First-principles data

NaLiFe2P2 (space group P4mm) / MACE-MPA-0 (machine-learned potential) / arithmetic mean of the Voigt and Reuss shear moduli 36.67 GPa / E_VRH 88.23 GPa / elastic tensor component C11 136.6 GPa / elastic tensor component C12 42.40 GPa / elastic tensor component C13 25.15 GPa / elastic tensor component C33 49.16 GPa
magnesium iron fluoride (Mg₃FeF₈) (space group #65) / PBEsol / arithmetic mean of the Voigt and Reuss shear moduli 38.96 GPa / E_VRH 103.7 GPa / highest spin moment of any atom 3.555 μ_B
beryllium (space group #194) / PET-OMAD-S (machine-learned potential) / arithmetic mean of the Voigt and Reuss shear moduli 133.7 GPa / E_VRH 292.1 GPa / elastic tensor component C11 280.3 GPa / elastic tensor component C12 39.36 GPa / elastic tensor component C13 32.02 GPa / elastic tensor component C33 308.2 GPa [measured: shear modulus 147 GPa (isotropic), Young's modulus 290 GPa (hcp, 298 K), C11 289 GPa, C12 26.7 GPa (single crystal, 298 K, adiabatic), C13 14 GPa (single crystal, 300 K), C33 336.4 GPa (hcp, single crystal)]
Hg₃SSeTe (space group #156) / PET-OMat-S (machine-learned potential) / arithmetic mean of the Voigt and Reuss shear moduli 13.82 GPa / E_VRH 37.10 GPa / elastic tensor component C11 57.10 GPa / elastic tensor component C12 31.98 GPa / elastic tensor component C13 26.12 GPa / elastic tensor component C33 69.32 GPa
RuFe₂Pt intermetallic (space group #123) / PET-OMat-S (machine-learned potential) / arithmetic mean of the Voigt and Reuss shear moduli 93.04 GPa / E_VRH 232.3 GPa / polycrystalline Poisson's ratio ν (Hill average) 0.248 / longitudinal wave velocity of the polycrystalline aggregate 4.648 km s⁻¹ / transverse wave speed cT in a polycrystalline solid 2.690 km s⁻¹ / Debye characteristic temperature from elastic data 376.4 K
Mg2SSe (space group R3m) / PW91 / arithmetic mean of the Voigt and Reuss shear moduli 17.47 GPa / E_VRH 46.92 GPa / elastic tensor component C33 83.77 GPa / elastic tensor component C44 15.06 GPa / transverse wave speed cT in a polycrystalline solid 2.590 km s⁻¹
tungsten chromium nitride (WCrN) (space group #129) / MACE-MPA-0 (machine-learned potential) / arithmetic mean of the Voigt and Reuss shear moduli 73.19 GPa / E_VRH 199.0 GPa / elastic tensor component C11 461.2 GPa / elastic tensor component C12 292.9 GPa / elastic tensor component C13 150.9 GPa / elastic tensor component C33 233.3 GPa
In4NPAs2 (space group Pm) / PBE (remark: doubtful) / arithmetic mean of the Voigt and Reuss shear moduli 28.13 GPa / E_VRH 73.03 GPa / polycrystalline Poisson's ratio ν (Hill average) 0.298 / Vickers hardness (empirical model) 4.248 GPa / longitudinal wave velocity of the polycrystalline aggregate 4.235 km s⁻¹ / transverse wave speed cT in a polycrystalline solid 2.272 km s⁻¹
barium cadmium phosphide (BaCd₂P₂) (space group #164), lattice parameters set to BaCd₂As₂ values / PBEsol / arithmetic mean of the Voigt and Reuss shear moduli 30.55 GPa / E_VRH 73.31 GPa / elastic tensor component C11 84.38 GPa / elastic tensor component C12 16.21 GPa / elastic tensor component C13 20.98 GPa
Ga₄Sb₃P (space group #215) / MACE-MPA-0 (machine-learned potential) / arithmetic mean of the Voigt and Reuss shear moduli 28.03 GPa / E_VRH 71.57 GPa / elastic tensor component C11 76.11 GPa / elastic tensor component C12 42.06 GPa / elastic tensor component C44 39.15 GPa / polycrystalline Poisson's ratio ν (Hill average) 0.277
HfGe₂SiO₈ (space group #47) / SevenNet-0 (machine-learned potential) / arithmetic mean of the Voigt and Reuss shear moduli 112.5 GPa / E_VRH 288.3 GPa / polycrystalline Poisson's ratio ν (Hill average) 0.282 / longitudinal wave velocity of the polycrystalline aggregate 7.508 km s⁻¹ / transverse wave speed cT in a polycrystalline solid 4.138 km s⁻¹ / Debye characteristic temperature from elastic data 634.9 K
aluminum gallium nitride (AlGa₃N₄) (space group #221) / PBE / arithmetic mean of the Voigt and Reuss shear moduli 152.5 GPa / E_VRH 371.7 GPa / elastic tensor component C11 334.6 GPa / elastic tensor component C12 162.6 GPa / elastic tensor component C44 223.9 GPa